First-principles data

When the (011) surface of K2Pd3P2 (P21/c) is calculated with r²SCAN (remark: on (011), with the saddle 0.54 eV below the gas), the dissociative adsorption barrier of gas-phase H$_2$S (r2SCAN) is 0.00 eV.
When the (120) face of zirconium niobium telluride Zr$_4$NbTe$_4$ (I4/m, #87) is calculated with r²SCAN, the surface formation energy is 0.6 J m⁻².
We ran r²SCAN on Ni2GeSi (P21/m) and found that its mean atomic volume is 13 Å³/atom.
We ran r²SCAN on the (110) face of yttrium zirconium nitride YZr$_2$N$_3$ (I4/mmm, #139) (remark: on (110), C next to Zr, H to N and Zr) and found that its kinetic barrier to dissociation of surface-bound CH$_4$ with the r2SCAN meta-GGA is 1.00 eV, its dissociative adsorption barrier of gas-phase CH$_4$ (r2SCAN) is 0.864 eV and its E$_{TS}$ for CH$_4$ dissociation in r2SCAN is 0.86 eV.
We ran r2SCAN0 on Sr$_{16}$Si$_7$O$_{29}$(NO$_3$) (P1, #1) and found that its density ρ is 4.57 g/cm³ and its energy relative to competing phases is 27 meV/atom.
We ran r2SCAN+rVV10 on LaLuO3 (Pnma) and found that its energy separation to the next conduction band at the CBM is 0.22 eV, its minimum splitting between the top two valence bands near the VBM is 0.00 eV, its m$_h$* along the lightest direction is 1.42 m_0, its effective hole mass m$_h$* along the direction of largest mass is 2.65 m_0, its magnitude of the exchange splitting of the valence band edge is 0.00 eV and its VB1–VB2 splitting at the VBM is 0.02 eV.
When chalcopyrite AuInSe$_2$ is calculated with r2SCAN+rVV10, the total magnetic moment per atom is 0.0 μB/atom.
When the (110) surface of B2 ScIr (Pm-3m) is calculated with PBEsol, the work function is 4.2 eV.
We ran r²SCAN on a beryllium interstitial (Be$_{\mathrm{i}}$) in Ti-W compound TiW$_3$ (Fm$\bar{3}$m, #225) and found that its binding energy (BE) of one additional Be atom is -3.38 eV, its effective volume of one added beryllium atom is 11.0 Å^3 and its M$_{tot}$(host cell + one Be atom) − M$_{tot}$(host cell) is 0.00 μ_B.
When In$_{31}$GaSe$_{32}$S$_{16}$ (Cm, #8) is calculated with HSEsol, the total magnetic moment per atom is 0.0 μB/atom.
We ran r²SCAN on the titanium tantalum selenide TiTa$_2$Se$_4$ (C2/m, #12) and found that its elongation ratio of the Wulff shape is 1.02, its equilibrium morphology flatness is 2.13, its dominant facet family's share of the equilibrium crystal shape (ECS) area is 52.8 %, its area-averaged γ of the equilibrium crystal shape (ECS) is 0.55 J m⁻², its formation energy of a 5-nanometer particle is -0.922 eV atom⁻¹ and its particle sphericity from the Wulff construction is 0.78.
We ran r²SCAN on the platinum gallium arsenide PtGa$_{26}$As$_{27}$ (F$\bar{4}$3m, #216) and found that its bulk modulus B$_0$ is 72 GPa.
We ran r²SCAN on the (101) surface of LiAlO2 (I-42d) and found that its surface formation energy is 1.7 J m⁻².
We ran r²SCAN on the bismuth molybdenum oxide Bi$_{10}$Mo$_3$O$_{24}$ (C2, #5) and found that its modulus of rigidity is 31 GPa and its Young's modulus (Y) is 81 GPa.
When Na$_3$Y(CO$_3$)$_3$ (Ama2, #40) is calculated with r2SCAN+rVV10, the mean atomic volume is 12 Å³/atom. As measured, it has a volume of 11.75 Å³/atom (293 K, diffraction).
When BiSbO$_4$ (Pnna, #52) is calculated with HSE06, the calculated E$_g$ is 4.2 eV.
We ran r²SCAN on Ta$_2$CN (P4/mmm, #123) and found that its ΔE$_f$ is -0.8 eV atom⁻¹.
We ran a fit to the RPA's screening (on r2SCAN's bands) on the zinc hafnium nitride ZnHfN$_2$ (P3m1, #156) and found that its inverse screening length is 1.45 Å⁻¹.
When Rb$_8$Li$_8$Mg$_7$TiO$_{16}$ (P1, #1) is calculated with r²SCAN, the modulus of rigidity is 26 GPa and the Young's modulus (Y) is 67 GPa.
We ran PBEsol on La3TeS2 (P-3m1) and found that its mean atomic volume is 27 Å³/atom.
When the (110) face of antiperovskite Yb$_3$SnO is calculated with r2SCAN+rVV10, the surface formation energy is 1.5 J m⁻².
We ran r2SCAN, without spin-orbit coupling, over all directions on the copper cadmium aluminum sulfide CuCdAlS$_3$ (C222$_1$, #20) and found that its m$_e$* is 0.22 m_0.
We ran r2SCAN+U, scaled to measurement on the calcium aluminum oxide CaAl$_2$O$_4$ (Pna2$_1$, #33) and found that its r2SCAN+U-derived photon energy of Mn(II) emission is 2.21 eV.
We ran r²SCAN on interstitial B in Sc2Tc3Si4 (P21/c) and found that its binding energy (BE) of one additional B atom is -0.66 eV, its effective volume of one added boron atom is 7.2 Å^3 and its M$_{tot}$(host cell + one B atom) − M$_{tot}$(host cell) is 0.00 μ_B.
We ran r²SCAN on a neutral cobalt vacancy (V$_{\mathrm{Co}}$) in iron cobalt silicide Fe$_3$Co$_4$Si (I4/mmm, #139) (Co-rich chemical potentials) and found that its formation energy E$_f$ is 1.6 eV.
We ran r2SCAN+rVV10 on RbTlHfSe3 (P21/m) and found that its calculated smallest direct gap is 1.26 eV.
We ran r²SCAN on CaSnTeO$_6$ (P312, #149) and found that its density ρ is 5.25 g/cm³, its energy relative to competing phases is -16 meV/atom and its cohesive energy E$_c$ is 4.69 eV atom⁻¹.
We ran r²SCAN on Ni13Ga9 (C2/m) (remark: −0.34 eV on another face) and found that its r2SCAN-calculated ΔΔE_ads(H − N) is -0.82 eV.
When the Ti-Mn-Hg compound Ti$_3$Mn$_2$Hg (P4/mmm, #123) is calculated with r²SCAN, the density ρ is 7.83 g/cm³, the energy relative to competing phases is -2 meV/atom, the cohesive energy E$_c$ is 3.62 eV atom⁻¹ and the electronic DOS g(E$_F$) is 0.78 per eV per atom.
When the (010) face of yttrium silver rhodium selenide Y$_{15}$Ag$_{16}$RhSe$_{32}$ (P1, #1) is calculated with r²SCAN, the surface formation energy is 0.5 J m⁻².
When the cesium gallium phosphide CsGaP (C2/m, #12) is calculated with HSE06, the calculated E$_g$ is 0.0 eV.
When the (105) face of bismuth zirconium oxide BiZr$_2$O$_2$ (I4/mmm, #139) is calculated with r2SCAN+rVV10, the work function is 4.2 eV.